First-principles data

According to r2SCAN, TiSnS3Se (P3m1) (remark: doubtful: the gap is so narrow that the bands may be crossed or inverted) has a calculated band gap of 0.13 eV.

According to HSE06, B2PN (P-4m2, #115) ((001) in-plane biaxial strain of -1.6%) has a calculated band gap of 1.39 eV.

According to r2SCAN, 2H-WSe2 (P63/mmc, #194) (-0.8% strain applied along the [1-100] axis) has a calculated band gap of 0.98 eV. Experiment gives unstrained WSe2 (2H, P63/mmc) a band gap of 1.2 eV.

At the PBEsol level, Sc2InYO6 (R32, #155) (external pressure of 8 GPa) shows a calculated band gap of 2.28 eV.

At the r2SCAN level, SnGe6Pb (Pm, #6) ((100) in-plane biaxial strain of -2%) shows a calculated band gap of 0.00 eV.

At the PBE0@PBE level, Ga3PAs2 (Imm2, #44) shows a calculated band gap of 2.30 eV.

According to HSE06@PBE, Sn3SeO6 (P-1) has a calculated band gap of 2.62 eV.

According to LDA, YLuAl2O6 (P-3m1) (+2% biaxial strain in the (10-10) plane) has a calculated band gap of 3.40 eV.